First-principles data

| Formula | Symmetry | Case | Theory | Remark | Result | experimental value |
|---|---|---|---|---|---|---|
| CaBi2S4 | R-3m | (0001) surface | DFT (r2SCAN) | - | ionization energy 6.76 eV | - |
| Al2CoGa2 | P4mm | (001) surface plane, non-spin-polarized | DFT (r2SCAN) | perhaps lowered by a distortion | surface energy 0.75 J/m2 | - |
| HfN5Ti5 | C2/m | - | DFT (r2SCAN) | - | net moment 0.00 μB/atom | - |
| Bi8Rh5 | P-1 | (101) surface plane | DFT (r2SCAN) | - | work function 4.21 eV | - |
| Co10Ni3Si30 | R-3m | (0001) surface plane | the study of adsorption in HSE06 (starting from r2SCAN's structures) | - | adsorption energy of H by HSE06 -0.38 eV; adsorption energy of S by HSE06 0.01 eV; adsorption energy of H less that of S by HSE06 -0.40 eV | - |
| As3Ge5Pt8Se8 | P1 | - | DFT (r2SCAN) | - | volume 18.9 Å³/atom | - |
| As2Mn3O8 | P4332 | - | hybrid DFT (HSE06) | - | largest atomic moment 4.19 μB; magnetisation 0.00 T; lead of parallel spins over the best other order -29 meV per magnetic atom | - |
| FeGa2Nb | Pbam | - | DFT (r2SCAN) | - | density 8.07 g/cm³; cohesive energy 4.44 eV/atom; states at Fermi level 0.426 per eV per atom | - |
| NaBiO3 | R3c | - | DFT (r2SCAN) | - | net moment 0.00 μB/atom | - |
| GaLaNi | P21/c | (011) surface plane, non-spin-polarized | DFT (r2SCAN) | - | surface energy 1.16 J/m2 | - |
| Ti2RuSn | F-43m | - | DFT (r2SCAN) | - | volume 16.4 Å³/atom | - |
| TaFeP | Pnma | (013) surface, no spin | r2SCAN+rVV10 | - | work function 4.39 eV | - |
| orthorhombic FeO3Y | - | - | DFT-PBEsol | - | net moment 0.00 μB/atom | - |
| plattnerite (O2Pb) | - | (110) surface plane | DFT (r2SCAN) | - | surface energy 0.81 J/m2 | - |
| ScNiAl | Pnma | (001) surface, no spin | DFT (r2SCAN) | - | surface energy 1.79 J/m2 | - |
| Ag9Li3Te2 | P-3 | compare: mixture | BEEF-vdW | - | formation energy in BEEF-vdW -0.294 eV per atom; spread of the formation energy over BEEF-vdW's ensemble 0.038 eV per atom; spread of the energy above the mixture of its competing phases 14 meV per atom; share of the ensemble in which it lies below the mixture of its competing phases 0.00 % | - |
| O5RbW2 | Pnma | - | DFT (r2SCAN) | - | density 7.43 g/cm³; energy above competing phases 212 meV/atom; cohesive energy 5.90 eV/atom; states at Fermi level 0.07 per eV per atom | - |
| As3Br2ClZn6 | Pbam | - | r2SCAN+rVV10 | - | bulk modulus 36 GPa | - |
| B5CsF20Mg2 | P-1 | - | DFT (r2SCAN) | - | shear modulus 5 GPa; Young's modulus 13 GPa | - |
| Li6SrMg4Si2Te2Se2 | R-3m | - | DFT (r2SCAN) | - | energy of formation -0.99 eV/atom | - |
| IIn | Cmcm | - | hybrid DFT (HSE06) | - | theoretical least direct gap 1.63 eV; theoretical band gap with spin-orbit coupling 1.55 eV | - |
| H2LiO4V | C2 | - | hybrid DFT (HSE06) | - | theoretical least direct gap 4.93 eV | - |
| LaI2Cl | Cmcm | (021) surface | r2SCAN+rVV10 | - | surface energy 0.19 J/m2 | - |
| Co3Ni3Ti2 | P-6m2 | - | DFT (r2SCAN) | - | shear modulus 76 GPa; Young's modulus 201 GPa | - |
| alpha-AgGaO2 | R-3m | - | r2SCAN+rVV10 | - | volume 11.8 Å³/atom | AgGaO2 (Pna21): volume 13.59 Å³/atom (293 K, diffraction) |
| ordered ZnIn2Se3.75S0.25 | R3m | - | DFT (r2SCAN) | - | energy of formation -0.72 eV/atom | - |
| CdI4InLi | Pnma | - | DFT (r2SCAN) | - | bulk modulus 15 GPa | - |
| Al2Pt3Si4 | P-3m1 | (0001) surface plane | RPBE | - | adsorption energy of H by RPBE 0.22 eV; adsorption energy of CO by RPBE -0.01 eV; adsorption energy of H less that of CO by RPBE 0.23 eV | - |
| spinel Cr2MgO4 | - | (100) surface plane | PET-MAD, on structures that it relaxed and DFT didn't | on (100), next to Cr | barrier to splitting gaseous CO2 by a learned potential, which relaxed the structures 0.42 eV; barrier to splitting adsorbed CO2 by a learned potential, which relaxed the structures 0.93 eV; transition-state energy for splitting CO2 by a learned potential, which relaxed the structures 0.42 eV; energy of CO2's fragments side by side by a learned potential, which relaxed the structures -0.39 eV | - |
| Cu3K2Ni6O18 | Cmcm | - | DFT (r2SCAN) | - | density 3.77 g/cm³; energy above competing phases 53 meV/atom; cohesive energy 4.10 eV/atom | - |
| Ca3SnSe4 | Cmmm | - | hybrid DFT (HSE06) | - | net moment 0.00 μB/atom | - |
| InPdSb | P4/nmm | - | DFT (r2SCAN) | - | energy of formation -0.36 eV/atom | - |